Simulation summary

* tetragonal AgAuAl₂S₄ in I4̄, tetragonal: PBEsol enthalpy of formation -0.69 eV/atom
* Co2RuSi2 in I4/mmm, +2% biaxial strain in the (001) plane: mBEEF net magnetization 0.35 μ_B/atom
* monoclinic CoPtCu₁₀ in C2/m, monoclinic: MACE-MPA-0 (machine-learned potential) (remark: without LO-TO splitting) maximum zone-center phonon frequency (no LO-TO splitting) 240 cm^-1
* KRb2VO4 in I-42m, at 2.5 GPa: r2SCAN (remark: without LO-TO splitting) maximum zone-center phonon frequency (no LO-TO splitting) 839 cm^-1
* wurtz-stannite Cu₂CdSiS₄, pressure: 10 GPa: PBEsol volume per atom 17.0 Å³ per atom; vs measured: Cu2CdSiS4 (Pmn21) at ambient pressure: volume = 19.24 Å³/atom (diffraction)
* tetragonal Hg₅AuCu₂ in I4/mmm, tetragonal: PBEsol near-Fermi-level density of states (DOS, window half-width ≈ 0.4 eV) 0.316 states/eV per atom, highest phonon frequency at q = 0 for the cell used in the calculation 152.1 cm^-1
* Co3CuAl2 in P4mm, +3% biaxial strain in the (001) plane: AM05 volume per atom 11.6 Å³ per atom
* rhombohedral HfNbC₂ in R3m, rhombohedral: HSE12s+SOC near-Fermi-level density of states (DOS, window half-width ≈ 0.2 eV) 0.424 states/eV per atom, average electron speed at the Fermi level 3.727 10⁵ m/s
* CsRbLi2Se2 in P4mm: PBEsol bulk modulus B_0 21 GPa
* trigonal WReS₃Te in P3m1, trigonal: PBEsol calculated E_gap 0.00 eV
* cubic CaYCuSi in F4̄3m, cubic: r2SCAN lowest optical-branch frequency at the BZ center (negative for an imaginary mode) 89.06 cm^-1, total EPC strength λ 0.384, mean free path of electrons at 300 K 7.529 nm
* Ag5Sn in C2: HSE06 volume per atom 18.6 Å³ per atom
* tetragonal BaSiN₂ in I4̄2d, tetragonal, +0.8% isotropic strain within the (110) plane: HSE06 (remark: without LO-TO splitting) maximum zone-center phonon frequency (no LO-TO splitting) 1000 cm^-1
* tetragonal TiAgAl₅ in P4/mmm, tetragonal: HSE06 volume per atom 17.0 Å³ per atom
* tetragonal WCo₄Al₃ in I4/mmm, tetragonal: SevenNet-l3i5 (machine-learned potential) lowest optical-branch frequency at the BZ center (negative for an imaginary mode) 69.79 cm^-1
* monoclinic HfIn₅Pt₄ in C2/m, monoclinic: HSE06 calculated E_gap 0.00 eV